Computed values

A (100) slab of β-Ga₂O₃ (C2/m) (film thickness 18.2 Å) was studied in r2SCAN meta-GGA, where its CBM depth below vacuum equals 4.82 eV. Experiment gives it an electron affinity of 4 eV (single crystal, (100) face, photoemission spectroscopy).
Within HSE06@PBE, a (001) slab of SiGe (C2/c) (film thickness: 11.1 Å, termination: H) is found to have a CBM depth below vacuum of 3.39 eV.
A (101̄0) slab of wurtzite BeO (film thickness 18.7 Å) was studied in DFT (PBEsol), where its CBM depth below vacuum equals 1.35 eV. Experimentally, BeO (P63mc) has an electron affinity of 1.5 eV.
Within PBE0@PBE, a (101̄0)-cut slab of CdSe (approximately 15 Å thick, with S on the outermost Se sites) is found to have a CBM depth below vacuum of 4.17 eV.
A freestanding sheet of WMoSe₃Te was studied in DFT (PBEsol) (remark: doubtful), where its CBM depth below vacuum equals 3.89 eV.
Within optB88-vdW, a (112̄0) slab of InGaAsSb (P3m1) (film thickness 10.7 Å) is found to have a CBM depth below vacuum of 4.30 eV.
A (311) slab of cubic SrF₂ (Fm3̄m) (film thickness 10.6 Å) was studied in r²SCAN+D3(BJ)-ATM, where its CBM depth below vacuum equals 1.06 eV.
A (100) slab of InGaP₂ (Pmn2₁) (film thickness 8.0 Å) was studied in PBE+D3(BJ), where its CBM depth below vacuum equals 3.91 eV.
Within AM05, a (112̄0) slab of GaAlSb₂ (R3m) (film thickness 8.7 Å) is found to have a CBM depth below vacuum of 4.01 eV.
Within DFT (PBEsol), a (001) slab of NaCl-type SnSe (film thickness 8.9 Å) is found to have a CBM depth below vacuum of 3.91 eV. Measurements on SnSe (orthorhombic (GeS-type, Pnma)) find an electron affinity of 4.03 eV ((100) face, photoemission plus optical absorption).
Within DFT (PBEsol), a (111) slab of Si (film thickness: 9.4 Å, termination: H) is found to have a CBM depth below vacuum of 3.79 eV.
A (112̄0) slab of MgZnSe₂ (R3m) (film thickness 12.4 Å) was studied in HSE06@PBE, where its CBM depth below vacuum equals 3.65 eV.
A (010) slab of Cd₅S₃Se₂ (Cm) (film thickness 4.3 Å) was studied in vdW-DF-cx, where its CBM depth below vacuum equals 3.62 eV.
Within DFT (PBEsol), a (112̄0) slab of LaY₂LuO₆ (P3m1) (film thickness 5.5 Å) is found to have a CBM depth below vacuum of 1.44 eV.
A (100) slab of MgSiO₃ (C2/m) (film thickness 5.2 Å) was studied in DFT (PBEsol), where its CBM depth below vacuum equals 3.45 eV.
A (110)-cut slab of HgTe (approximately 12 Å thick, with S on the outermost Te sites) was studied in HSE06@PBE, where its CBM depth below vacuum equals 5.08 eV.
A (100) slab of HfZrTi₂O₈ (Imm2) (film thickness 10.1 Å) was studied in DFT (PBEsol), where its CBM depth below vacuum equals 5.35 eV.
The (110) surface of CsCl (Pm-3m) (11.2 Å film) was studied in PBE+D4, where its CBM depth below vacuum equals 0.94 eV.
Within DFT-LDA, a freestanding sheet of 2H-WSSe (1 monolayer) (remark: doubtful) is found to have a CBM depth below vacuum of 3.65 eV.
Within HSE06@PBE, a (001) slab of InCl (Cmcm) (film thickness 6.8 Å) is found to have a CBM depth below vacuum of 2.96 eV.
Within DFT (PBE), a freestanding sheet of HfSSe (P3̄m1) (4-layer) is found to have a CBM depth below vacuum of 5.07 eV.
The (100) surface of In2Al3As5 (Imm2) (6.2 Å film) was studied in DFT (PBEsol), where its CBM depth below vacuum equals 4.87 eV.
A (110) slab of HfSi₂C₃ (Cmc2₁) (film thickness 14.9 Å) was studied in DFT (PBEsol), where its CBM depth below vacuum equals 3.41 eV.
A (101̄0) slab of wurtzite InAs (film thickness 11.2 Å) was studied in DFT (PBEsol), where its CBM depth below vacuum equals 4.30 eV. In the lab, InAs (F-43m) shows an electron affinity of 4.9 eV (300 K).
A (101̄0) slab of Ga₅AlN₆ (P31m) (film thickness 14.4 Å) was studied in DFT (PBE), where its CBM depth below vacuum equals 3.96 eV.
The (11-20) surface of CaCd2P2 (P-3m1) (8.5 Å film) was studied in r2SCAN meta-GGA, where its CBM depth below vacuum equals 3.39 eV.
The (110) surface of BN (F-43m) (7.7 Å film) was studied in revTPSS, where its CBM depth below vacuum equals 4.13 eV. Experiment gives BN (cubic, F-43m) an electron affinity of -0.3 eV.
Within DFT (PBE), a (100) slab of YNbO₄ (P2₁) (film thickness 10.2 Å) is found to have a CBM depth below vacuum of 4.14 eV.
Within DFT (PBE), the (010) surface of γ-CsPbI3 (Pnma) (9.8 Å film) is found to have a CBM depth below vacuum of 2.98 eV.
A (100) slab of BaSrO₄ (Pmn2₁) (film thickness 5.1 Å) was studied in DFT (PBEsol), where its CBM depth below vacuum equals 0.93 eV.
Within HSE06@PBE, the (0001) surface of alpha-quartz GeO2 (P3121) (5.7 Å film) is found to have a CBM depth below vacuum of 5.68 eV.
The (111) surface of fluorite CdF2 (Fm-3m) (9.5 Å film) was studied in DFT (PBE), where its CBM depth below vacuum equals 5.22 eV. Measurements on CdF2 (fluorite, Fm-3m) find an electron affinity of 4 eV (single crystal, photoemission yield).